{"formula": "CuSb2Si", "sg": "P4/mmm, #123", "case": "P = 2 GPa", "xc": "rSCAN", "remark": "doubtful", "mean Fermi velocity [10⁵ m/s]": 10.51}
{"formula": "strontium gallium tantalate (Sr2GaTaO6)", "sg": "I4/m, #87", "case": "under biaxial strain of +1% in the (001) plane, other dimensions fixed", "xc": "DFT (PBE)", "static dielectric constant": 36.7, "experiment": "unstrained Sr2GaTaO6 (phase not stated): static permittivity 27 (ceramic, microwave frequency)"}
{"formula": "GeO8Ti3", "sg": "R3m, #160", "case": "(0001) biaxial strain, ε = +2.4%", "xc": "GFN1-xTB (tight binding)", "energy relative to the unstrained cell [meV/atom]": 8.463, "mean in-plane stress, positive in tension [GPa]": 2.685}
{"formula": "S2Se6WZr3", "sg": "P3m1, #156", "xc": "rVV10", "volume [Å³ per atom]": 24.0}
{"formula": "Mn-Rh-Ni-Pb compound MnRhNiPb", "sg": "F-43m, #216", "xc": "DFT (PBE)", "density of states within about 0.2 eV of the Fermi level [states/eV per atom]": 0.812, "mean Fermi velocity [10⁵ m/s]": 3.894, "spin polarisation near the Fermi level [%]": -32.44, "largest spin moment on one atom [μB]": 3.643}
{"formula": "Pt-Ga-Pb compound Pt6GaPb", "sg": "P4/mmm, #123", "xc": "PET-OMAD-S (machine-learned potential)", "lowest optical phonon at the zone centre (negative if imaginary) [cm⁻¹]": 58.04}
{"formula": "Th-Ga compound ThGa2", "sg": "I41/amd, #141", "case": "under biaxial strain of +1.6% in the (001) plane, other dimensions fixed", "xc": "HSEsol", "calculated band gap [eV]": 0.00, "experiment": "unstrained ThGa2 (Cc type, tetragonal, I41/amd): band gap 0 eV (a metal, no gap)"}
{"formula": "lanthanum yttrium niobium oxide LaYNb2O8", "sg": "C2, #5", "xc": "DFT (PBEsol)", "calculated smallest direct gap [eV]": 3.720}
{"formula": "MoSSe3W", "sg": "Cm, #8", "case": "(100) biaxial strain, ε = -0.8%", "xc": "PET-OMat-S+D3(BJ) (machine-learned potential)", "volume [Å³ per atom]": 19.1}
{"formula": "Re4S3Se4Te", "sg": "Cm, #8", "xc": "PBE+D3(BJ)", "volume [Å³ per atom]": 19.3}
{"formula": "Cd6Se5Te", "sg": "Cm, #8", "xc": "PBE0@PBE", "calculated smallest direct gap [eV]": 1.791}
{"formula": "SnSi2C3", "sg": "P3m1", "case": "-3% biaxial strain in the (0001) plane", "xc": "revTPSS", "volume [Å³ per atom]": 11.9}
{"formula": "gallium aluminum arsenide GaAlAs2", "sg": "C222, #21", "case": "(010) biaxial strain, ε = +1.5%", "xc": "DFT (PBE)", "longest distance from As to its first shell of neighbours [Å]": 2.512, "strain normal to the (010) plane [%]": -1.376}
{"formula": "C3Si2Ta", "sg": "Imm2, #44", "case": "(001) biaxial strain, ε = +3%", "xc": "rev-vdW-DF2", "density of states within about 0.2 eV of the Fermi level [states/eV per atom]": 0.224, "energy relative to the unstrained cell [meV/atom]": 20.70, "mean in-plane stress, positive in tension [GPa]": 9.015}
{"formula": "BaCl4Eu3F4", "sg": "P4mm, #99", "xc": "PBE+U", "calculated gap between filled and empty bands at the mesh's k-points, which can be wider than the band gap (0 if under 0.1 eV) [eV]": 2.79}
{"formula": "indium gallium nitride In5GaN6", "sg": "P-4m2, #115", "xc": "DFT (r2SCAN)", "volume [Å³ per atom]": 14.9}
{"formula": "CsCl-type rubidium iodide", "case": "(001) biaxial strain, ε = -1%", "xc": "DFT (r2SCAN)", "volume [Å³ per atom]": 42.7, "experiment": "unstrained RbI (Fm-3m): volume 49.47 Å³/atom (diffraction)"}
{"formula": "indium aluminum nitride InAl2N3", "sg": "P3m1, #156", "case": "under uniaxial strain of -3% in the [1-100] direction", "xc": "rSCAN", "calculated smallest direct gap [eV]": 0.728}
{"formula": "ReS2Te2W", "sg": "P-6m2, #187", "xc": "PBE+D3(BJ)", "density [g/cm³]": 9.573, "mean distance to the nearest neighbour [Å]": 2.569, "lattice constant a [Å]": 3.242, "lattice constant c [Å]": 13.14, "mean distance from the W site to its 6 nearest neighbours [Å]": 2.428}
{"formula": "Cu8SbAs3", "sg": "Amm2", "xc": "PET-OMAD-S (machine-learned potential)", "remark": "without LO-TO splitting", "highest zone-center phonon frequency [cm⁻¹]": 236}
{"formula": "β-titanium", "xc": "DFT (PBE)", "density [g/cm³]": 4.625, "mean distance to the nearest neighbour [Å]": 2.816, "lattice constant a [Å]": 3.251, "mean distance from the Ti site to its 8 nearest neighbours [Å]": 2.816, "experiment": "density 4.32 g/cm³ (β, bcc, high-temperature phase, actual measurement temperature unclear), a = 3.307 Å (β)"}
{"formula": "copper nickel oxide CuNiO4", "case": "2D sheet", "xc": "DFT-LDA", "density of states within about 0.2 eV of the Fermi level [states/eV per atom]": 0.658, "largest spin moment on one atom [μB]": 0.000}
{"formula": "CdZnSe2", "sg": "I-42d", "xc": "DFT (r2SCAN)", "shear modulus (Hill average) [GPa]": 21.81, "Young's modulus (Hill average) [GPa]": 58.21, "elastic constant C11 [GPa]": 77.31, "elastic constant C12 [GPa]": 50.26, "elastic constant C13 [GPa]": 49.73}
{"formula": "Ta5TiC6", "sg": "C2/m", "xc": "optB88-vdW", "density of states within about 0.4 eV of the Fermi level [states/eV per atom]": 0.321}